CsI3 in Pnma
functional: r2SCAN+rVV10
computed direct band gap: 2.13 eV
bandgap calculated with spin–orbit coupling (SOC): 1.88 eV
lab value: band gap = 1.79 eV (single crystal)

calcium zirconium oxide in Pnma
functional: HSE06
computed direct band gap: 5.22 eV
bandgap calculated with spin–orbit coupling (SOC): 5.21 eV

Cs4ZnH6 in Cm
functional: HSE06
computed direct band gap: 3.91 eV
bandgap calculated with spin–orbit coupling (SOC): 3.82 eV

SrIrIO6 in P312
functional: HSE06
computed direct band gap: 2.58 eV
bandgap calculated with spin–orbit coupling (SOC): 1.92 eV
computed minimum direct band gap with spin-orbit coupling: 2.16 eV

Ba3CaGe2 in Ibam
functional: HSE06
computed direct band gap: 0.33 eV
bandgap calculated with spin–orbit coupling (SOC): 0.32 eV
computed minimum direct band gap with spin-orbit coupling: 0.32 eV

Rb3Na(TeO3)2 in P-3m1
functional: HSE06
computed direct band gap: 4.71 eV
bandgap calculated with spin–orbit coupling (SOC): 4.53 eV
computed minimum direct band gap with spin-orbit coupling: 4.71 eV

CsPbSbBr6 in P312
functional: HSE06
computed direct band gap: 3.51 eV
bandgap calculated with spin–orbit coupling (SOC): 3.15 eV
computed minimum direct band gap with spin-orbit coupling: 3.17 eV

β-MoSi2 in P6222
functional: HSE06
computed direct band gap: 1.11 eV
bandgap calculated with spin–orbit coupling (SOC): 0.53 eV

Sr2MnMoO6 in P1
functional: HSE06
computed direct band gap: 1.24 eV

K3ThF7 in Cm
functional: HSE06
computed direct band gap: 8.22 eV
bandgap calculated with spin–orbit coupling (SOC): 7.88 eV
computed minimum direct band gap with spin-orbit coupling: 7.96 eV

RbKI2 in R-3m
functional: HSE06
computed direct band gap: 4.96 eV
bandgap calculated with spin–orbit coupling (SOC): 4.62 eV
computed minimum direct band gap with spin-orbit coupling: 4.62 eV

rubidium tetrafluoroaluminate in Pmmn
functional: HSE06
computed direct band gap: 9.62 eV
bandgap calculated with spin–orbit coupling (SOC): 9.58 eV

RbTl2I3 in I4/mmm
functional: HSE06
computed direct band gap: 3.17 eV
bandgap calculated with spin–orbit coupling (SOC): 2.75 eV
computed minimum direct band gap with spin-orbit coupling: 2.75 eV

Li2UCl5 in Pmmn
functional: r2SCAN+U
computed direct band gap: 2.30 eV
bandgap calculated with spin–orbit coupling (SOC): 2.05 eV

Li2Bi(CO3)(PO4) in P21
functional: HSE06
computed direct band gap: 5.38 eV
bandgap calculated with spin–orbit coupling (SOC): 4.31 eV
computed minimum direct band gap with spin-orbit coupling: 4.36 eV

C16H18Cu3N2O18P4 in P-1
functional: r2SCAN+rVV10
computed direct band gap: 1.72 eV